First-principles data

MACE-MPA-0 (machine-learned potential) run on AlGa₃NP₃ (space group Pm) finished: compression modulus = 80 GPa
GFN1-xTB (tight binding) run on ordered AlP₀.₂₅As₀.₇₅ (space group P4̄m2) finished: compression modulus = 69 GPa
DFT-PBEsol run on Ca2CuGa (space group Fm-3m) finished: compression modulus = 43 GPa
WC run on Na2BaS2 (space group I4/mmm) finished: compression modulus = 39 GPa
HSE12 run on C₄Mo₂SiTa (space group P3m1) finished: compression modulus = 237 GPa
PET-OMAD-S (machine-learned potential) run on InMgRhTi (space group F4̄3m) finished: compression modulus = 125 GPa
PET-OMAD-S (machine-learned potential) run on YAu2 (space group I4/mmm), on the lattice of HfAu2 finished: compression modulus = 192 GPa
DFT-HSE06 run on NbSiW (space group Pnma) finished: compression modulus = 247 GPa
DFT-PBEsol run on C₄Hf₃Mo (space group Pmmm) finished: compression modulus = 274 GPa
PET-MAD-S 1.6 (machine-learned potential) run on AgAs₄BaLi₃Sr₃ (space group Cm) finished: compression modulus = 44 GPa
MACE-MPA-0 (machine-learned potential) run on AgIrTi₄ (space group P4/mmm) finished: compression modulus = 146 GPa
DFT-PBEsol run on GaPtSc (space group P6̄m2) finished: compression modulus = 128 GPa
PET-OMAD-S (machine-learned potential) run on Ru finished: compression modulus = 326 GPa [experiment: bulk modulus = 320.8 GPa (298 K, isothermal)]
PET-OMAD-S (machine-learned potential) run on Se₄Ta (space group P4/mcc) finished: compression modulus = 43 GPa
DFT-PBEsol run on As₄V (space group C2/c) finished: compression modulus = 96 GPa
MACE-MPA-0 (machine-learned potential) run on CuNiSn (space group P4/nmm) finished: compression modulus = 99 GPa
DFT (LDA) run on AgHfMgZn (space group F4̄3m) finished: compression modulus = 113 GPa
DFT-PBEsol run on AlCu₅ (space group F4̄3m) finished: compression modulus = 145 GPa
PET-MAD-S 1.6 (machine-learned potential) run on Cs₂KSc₃Te₆ (space group C2/m) finished: compression modulus = 32 GPa
DFT-PBEsol run on CuOSc₃ (space group Pm3̄m) finished: compression modulus = 113 GPa
DFT-PBEsol run on AgAuIn (space group P4/nmm) finished: compression modulus = 100 GPa
PET-OMat-S (machine-learned potential) run on AgZnInS3 (space group Cm) finished: compression modulus = 56 GPa
DFT-r2SCAN run on V₃Zn (space group Pm3̄n) finished: compression modulus = 178 GPa
DFT-HSE06 run on Ni₂O₄Sn (space group Fd3̄m) (remark: not the ground state) finished: compression modulus = 184 GPa
PET-MAD-S 1.6+D3(BJ) (machine-learned potential) run on Al₂BaMoO₉Sr₂ (space group P3̄m1) finished: compression modulus = 166 GPa
DFT-HSE06 run on Zr3TiN2 (space group Amm2) finished: compression modulus = 196 GPa
Stillinger-Weber (force field) run on CdZn7S4Se4 (space group P3m1) finished: compression modulus = 78 GPa
DFT-PBEsol run on Cd₃SeTe₅Zn₃ (space group P3m1) finished: compression modulus = 46 GPa
DFT-PBEsol run on Cl₂Cs₂I₂Sn (space group I4/mmm) finished: compression modulus = 16 GPa
PET-MAD-S 1.6 (machine-learned potential) run on Ca5SeS3Te (space group Cm) finished: compression modulus = 52 GPa
DFT-r2SCAN run on B2 CuY finished: compression modulus = 75 GPa [experiment: bulk modulus = 70.5 GPa (single crystal, from single-crystal elastic constants)]
DFT-r2SCAN run on PdPtSr₂ (space group Fm3̄m) finished: compression modulus = 55 GPa